First-principles data

* chalcopyrite ZnGeAs₂: LDA calculated bandgap energy 0.22 eV; vs experiment: band gap = 1.15 eV
* Ga2AlN3 in Imm2: SevenNet-l3i5 (machine-learned potential) isotropic shear modulus μ (Hill approximation) 97.32 GPa, E_VRH 246.8 GPa
* hexagonal WMoSe₄ in P-6m2, +2% biaxial strain in the (0001) plane, other dimensions held: GLLB-SC reciprocal of the direction-averaged inverse hole effective mass 0.853 m_e
* monoclinic CoFe₃B₄ in Pm: PBE enthalpy of formation -0.37 eV per atom